1. ZrSnPt2S2Se6 (space group Pm), 1 + 1 superlattice: optB88-vdW average electron effective mass 0.53 m_0
2. Ag<sub>2</sub>AlFeCl<sub>6</sub>I<sub>2</sub> (space group P1), periodic 1/1 multilayer: MACE-MPA-0 (machine-learned potential) (remark: doubtful: it relaxed to a cell whose proportions differ from the given one's by over 8%) G<sub>VRH</sub> 2.93 GPa, polycrystalline Young's modulus (Hill) 7.38 GPa, ν<sub>H</sub> 0.258, polycrystalline longitudinal sound velocity 1.763 km/s, transverse elastic wave velocity in the polycrystal 1.007 km/s, Debye temperature derived from elastic moduli 100.3 K
3. PbAt2, sheet, two layers, parallel, At over Pb: r²SCAN+rVV10 electron affinity χ 3.80 eV
4. BaSrIn<sub>2</sub>Sn<sub>2</sub>H<sub>2</sub> (space group Pm), periodic 1/1 multilayer: SevenNet-l3i5 (machine-learned potential) G<sub>VRH</sub> 11.71 GPa, polycrystalline Young's modulus (Hill) 31.31 GPa, ν<sub>H</sub> 0.337, polycrystalline longitudinal sound velocity 2.974 km/s, transverse elastic wave velocity in the polycrystal 1.475 km/s, Debye temperature derived from elastic moduli 164.8 K
5. IrCo<sub>4</sub>Ni (space group C2): PBEsol lattice parameter along the a axis 4.329 Å, b-axis length 7.497 Å, unit-cell edge length c 4.340 Å, crystallographic density D<sub>x</sub> 12.15 g cm⁻³, ⟨d<sub>NN</sub>⟩ 2.476 Å, cell angle beta (conventional cell) 109.2 deg
6. Ti<sub>2</sub>Pt<sub>2</sub>CuPdAu<sub>2</sub> (space group P-4m2), periodic 2/2 multilayer: SevenNet-l3i5 (machine-learned potential) atomic volume 15.6 Å^3/atom
7. Ba<sub>2</sub>CuAgSb<sub>2</sub> (space group P-6m2), periodic 1/1 multilayer: PBEsol atomic volume 29.3 Å^3/atom
8. Mg2TaPt3 (space group P4/mmm): PBEsol atomic volume 15.6 Å^3/atom
9. Ta<sub>5</sub>V<sub>5</sub>Ru<sub>2</sub> (space group Pmmm), periodic 1/1 multilayer: PBEsol density of electronic states g(E) within roughly 0.4 eV on either side of the Fermi level 0.934 states/eV per atom, G<sub>VRH</sub> 77.69 GPa, polycrystalline Young's modulus (Hill) 208.9 GPa, ν<sub>H</sub> 0.344, polycrystalline longitudinal sound velocity 5.097 km/s, transverse elastic wave velocity in the polycrystal 2.483 km/s
10. Rb<sub>2</sub>Zn<sub>2</sub>AsP (space group P-6m2), periodic 1/1 multilayer: r2SCAN average electron effective mass 0.12 m_0
11. VCoNiSi<sub>3</sub> (space group R3m): SevenNet-l3i5 (machine-learned potential) G<sub>VRH</sub> 34.83 GPa, polycrystalline Young's modulus (Hill) 98.86 GPa, C<sub>11</sub> 247.3 GPa, C<sub>12</sub> 182.8 GPa, C<sub>13</sub> 172.6 GPa, C<sub>33</sub> 283.8 GPa
12. CoSnPb (space group P4/mbm), periodic 1/1 multilayer: HISS calculated energy band gap 0.00 eV
13. Ti<sub>2</sub>Si (space group I4/mcm): rMS-RPBEl (remark: doubtful: it includes the strain energy of another functional's geometry) ΔH<sub>f</sub> -0.68 eV per atom
14. cubic BaZrO<sub>3</sub> (space group Pm-3m): r2SCAN (remark: doubtful) hole effective mass (harmonic mean over directions) 1.269 m_0
15. LaYC<sub>4</sub> (space group P4/mmm), periodic 1/1 multilayer: HSE06 density of electronic states g(E) within roughly 0.4 eV on either side of the Fermi level 0.248 states/eV per atom
16. SrS<sub>3</sub> (space group Aea2): HSE06 calculated energy band gap 2.20 eV
17. ordered TiSe<sub>0.5</sub>S<sub>0.5</sub> (space group P-6m2), periodic 2/2 multilayer: PBEsol density of electronic states g(E) within roughly 0.4 eV on either side of the Fermi level 0.345 states/eV per atom
18. SmInTeSe (space group R3m), periodic 1/1 multilayer: PBEsol density of electronic states g(E) within roughly 0.4 eV on either side of the Fermi level 2.244 states/eV per atom, spin polarization P close to the Fermi level 81.35 %, maximum atom-resolved spin moment 5.359 μB
19. rhombohedral Ni<sub>3</sub>C: r2SCAN calculated energy band gap 0.00 eV
20. Cs<sub>2</sub>LaScCd<sub>2</sub>S<sub>6</sub> (space group C2/m), periodic 1/1 multilayer: PBEsol (remark: doubtful: two programs disagree under PBEsol) hole effective mass (harmonic mean over directions) 1.036 m_0
21. TaZn3 (space group P-6m2): r2SCAN density of electronic states g(E) within roughly 0.4 eV on either side of the Fermi level 0.477 states/eV per atom
22. NaLiSc2S4 (space group P3m1), 2 + 2 superlattice: r2SCAN threshold energy for strong absorption (10 per micrometer) 2.885 eV, reflectivity at 589 nm 22.37 %, index of refraction n for 589 nm light 2.795, extinction coefficient at 589 nm 0.000, index of refraction n for 193 nm light 1.795, extinction coefficient at 193 nm 1.668
23. zircon-type ScVO4 (space group I41/amd): OFR2 calculated energy band gap 2.77 eV; vs measured: optical gap 3.49 eV (77 K, lowest band of the luminescence excitation spectrum)
24. FePdNi<sub>4</sub> (space group P-3m1), periodic 2/2 multilayer: PBEsol crystallographic density D<sub>x</sub> 9.676 g cm⁻³, ⟨d<sub>NN</sub>⟩ 2.464 Å, lattice parameter along the a axis 2.537 Å, unit-cell edge length c 24.45 Å, mean interatomic distance between palladium and its 12 nearest neighbouring atoms 2.576 Å, mean interatomic distance between iron and its 12 nearest neighbouring atoms 2.499 Å
25. YGaGe (space group P2/m), periodic 1/1 multilayer: PBEsol atomic volume 21.3 Å^3/atom
26. TiNbIr<sub>2</sub>SiGe (space group P-6m2), periodic 2/2 multilayer: PBEsol (remark: doubtful: the cell's symmetry or starting geometry may have kept it from a lower structure) ΔH<sub>f</sub> -0.77 eV per atom
27. CsRbAg<sub>2</sub>Cd<sub>2</sub>Se<sub>4</sub> (space group P-4m2), periodic 1/1 multilayer: PBEsol hole effective mass (harmonic mean over directions) 1.014 m_0
28. Mg<sub>2</sub>Sn<sub>2</sub>SbPAs<sub>2</sub> (space group P1), periodic 2/2 multilayer: MS-B86bl (remark: doubtful: it includes the strain energy of another functional's geometry) ΔH<sub>f</sub> -0.26 eV per atom
29. YLuAg2Te4 (space group P-3m1), 2 + 2 superlattice: PET-OMat-S (machine-learned potential) ΔH<sub>f</sub> -0.88 eV per atom
30. Ir<sub>2</sub>Co<sub>3</sub>Ni<sub>3</sub> (space group Pmn2<sub>1</sub>), periodic 2/2 multilayer: HSE12s net spin moment 1.38 μ_B/atom
31. Cu<sub>2</sub>C<sub>2</sub>N<sub>2</sub>SeS (space group P3m1), periodic 1/1 multilayer: PBEsol hole effective mass (harmonic mean over directions) 0.578 m_0
32. LaScAl<sub>4</sub> (space group F-43m), periodic 1/1 multilayer: LDA ΔH<sub>f</sub> -0.45 eV per atom